Calculated properties

alpha-cesium chloride in Pm3̄m, r2SCAN+rVV10 optimized structure by HSE06 hybrid DFT => calculated band gap 6.67 eV; vs measured: band gap = 8.1 eV
AgTe in Pnma by RPBE (remark: it relaxed far from the starting structure) => lattice constant a 20.712 Å, lattice constant b 9.026 Å, lattice constant c 4.991 Å; vs measured: a = 20.1, b = 8.882, c = 4.614 Å (diffraction, on the paper's own axes)
Eu₃In₂P₄ in Pnnm by BLYP => volume 27.4 Å³/atom; vs measured: volume = 25.59 Å³/atom (90 K, diffraction)
cubic Laves phase ScCo₂ by r2SCAN0 => formation energy -0.26 eV/atom; vs measured: formation enthalpy = -97.5 kJ/mol (give or take 0.022, by direct synthesis calorimetry)
Na₂ZnSn₂S₆ in Fdd2 by vdW-DF2 => formation energy -0.80 eV/atom
cubic cadmium(II) fluoride by r2SCAN+D3 => TO phonon at Γ 230 cm⁻¹; vs measured: zone-centre TO phonon = 209 cm⁻¹ (fluorite, 298 K)
SrSn₂Se₄ in Fdd2 by vdW-DF-cx (remark: it relaxed far from the starting structure) => volume 29.0 Å³/atom; vs measured: volume = 28.99 Å³/atom (293 K, diffraction)
Tl₂Hg₃S₄ in C2/c by r2SCAN meta-GGA => volume 26.9 Å³/atom; vs measured: volume = 25.07 Å³/atom (293 K, diffraction)
Eu2ZnGe2OS6 in P-421m by RPBE => volume 24.1 Å³/atom
delta-aluminum oxide hydroxide in Pmn2₁ by vdW-DF-cx => volume 7.1 Å³/atom; vs measured: volume = 7.05 Å³/atom (diffraction)
indium(III) nitride (InN) by revTPSS => longitudinal speed of sound 5.35 km/s, transverse speed of sound 2.66 km/s, Debye temperature 355 K; vs measured: Debye temperature = 660 K (wurtzite, calorimetric, calorimetry)
chernovite (yttrium arsenate) by r2SCAN+D4 => volume 13.0 Å³/atom; vs measured: volume = 12.40 Å³/atom (diffraction)